| compound | symmetry | case | experimental value | functional | remark | result |
|---|---|---|---|---|---|---|
| orthorhombic Rb$_{4}$YCoO$_{5}$ | Cmcm | - | - | PBE+U | - | unit-cell parameter a 11.27 Å; lattice parameter b 7.090 Å; c lattice constant 11.19 Å |
| orthorhombic IrCuF$_{8}$ | Imm2 | -2.25% [100] uniaxial strain, lateral dimensions fixed | - | GGA-PBE | - | magnetization M 0.2 μB/atom |
| monoclinic Sn$_{2}$GeSiO$_{8}$ | C2/m | - | - | PET-MAD-S 1.6 (machine-learned potential) | - | G$_{VRH}$ 126.4 GPa; Young's modulus (Voigt–Reuss–Hill average) 321.9 GPa; Poisson's ratio (Voigt–Reuss–Hill average) 0.273; polycrystalline longitudinal sound velocity 8.030 km s⁻¹; isotropic aggregate V$_{S}$ 4.487 km s⁻¹; elastic Debye temperature θ$_{D}$ 684.1 K |
| orthorhombic EuTiSi$_{2}$O$_{7}$ | Cmcm | - | - | PBE+U | - | average volume per atom 13 Å^3/atom |
| tetragonal HfZrN$_{2}$ | P4/mmm | +2% uniaxial deformation along [100] | - | LAK | - | average volume per atom 12 Å^3/atom |
| monoclinic HfZr$_{2}$TiO$_{8}$ | C2/m | - | - | GGA-PBE | doubtful: it includes the strain energy of another functional's geometry | E$_{form}$ -3.3 eV per atom |
| rhombohedral NaBiO$_{3}$ | R3c | input structure in space group R3c | - | SevenNet-0 (machine-learned potential) | - | elastic Debye temperature θ$_{D}$ 367.7 K |
| SnSe$_{2}$ | - | two-dimensional crystal, isotropic in-plane strain of +1.5% | - | HSE | - | computed direct band gap 1.859 eV |
| rhombohedral ReSSe | R3m | - | - | r2SCAN+D3(BJ) | - | E$_{form}$ -0.3 eV per atom |
| trigonal CdZn$_{7}$S$_{6}$Te$_{2}$ | P3m1 | - | - | PET-OMat-S (machine-learned potential) | - | E$_{form}$ -0.7 eV per atom |
| orthorhombic Al$_{2}$Ni | Immm | - | - | MACE-MPA-0 (machine-learned potential) | doubtful | E$_{form}$ -0.4 eV per atom |
| monoclinic PtNiGeSi | Pm | (100) biaxial strain, ε = +1% | - | PET-OMat-S (machine-learned potential) | - | average volume per atom 15 Å^3/atom |
| trigonal Mo$_{4}$S$_{4}$SeTe$_{3}$ | P3m1 | +3% shear deformation between [11-20] and [1-100] | - | PBE+D3(BJ) | - | strain energy 4.095 meV atom⁻¹; σ$_{shear}$ 2.168 GPa |
| YInN2 | Cm | +1.2% biaxial strain in the (010) plane | - | PET-MAD-S 1.6+D3(BJ) (machine-learned potential) | - | average volume per atom 14 Å^3/atom |
| CdSnCl$_{6}$ | - | two-dimensional crystal | - | MACE-MPA-0 (machine-learned potential) | - | lowest zone-centre optic mode frequency (negative when imaginary) 46.22 cm-1 |
| face-centered cubic Pd | - | - | longitudinal speed of sound = 4.64 km/s (cubic, 0 K), transverse speed of sound = 1900 m/s (fcc), Debye temperature = 275 K (from elastic constants, elastic constants extrapolated to 0 K) | GFN1-xTB (tight binding) | - | polycrystalline longitudinal sound velocity 3.795 km s⁻¹; isotropic aggregate V$_{S}$ 0.855 km s⁻¹; elastic Debye temperature θ$_{D}$ 115.8 K |